Computed values

rock salt strontium oxide was studied in DFT (r2SCAN), where its unit cell dimension a equals 5.169 Å. When it is measured, a = 5.16 Å (powder, X-ray diffraction).

An isolated sheet of Sn4S5Se3 (Cm) (1-layer slab) was studied in PBE+D3(BJ), where its heat of formation equals -0.38 eV per atom.

Within DFT (LDA), nickel antimony sulfide (P213) is found to have a DOS within ~0.4 eV of E_F of 0.481 states/eV per atom.

A sheet of 2H-MoTe2 (P63/mmc) (1 layer) was studied in DFT (LDA), where its ionization energy equals 5.15 eV. Experimentally, MoTe2 (P63/mmc) has an ionisation energy of 4.9 eV ((0001) face, photoemission).

Within r2SCAN+rVV10+SOC, a substitutional Ta impurity at the Nb site (next to 4 S and 2 Se) in NbWSSe3 (Pmm2) (1 in every 4 substituted) (remark: doubtful: it includes the strain energy of another functional's geometry) is found to have an energy of substitution of 0.10 eV.

the (110) aluminum antimonide surface (F-43m) (13.2 Å thin film) was studied in PET-OMAD-S (machine-learned potential), where its surface energy per unit area equals 0.61 J/m².

Within DFT (PBEsol), a substitutional Ga impurity at the Al site in AlBSb2 (R3m) (1 in every 7 substituted) is found to have a DOS within ~0.4 eV of E_F of 0.095 states/eV per atom.

Within DFT (LDA), an isolated sheet of orthorhombic germanium selenide (4 monolayers) is found to have a conduction band minimum below the vacuum level of 4.00 eV. In the lab, GeSe (Pnma) shows an electron affinity of 4.27 eV (ionisation energy less the band gap).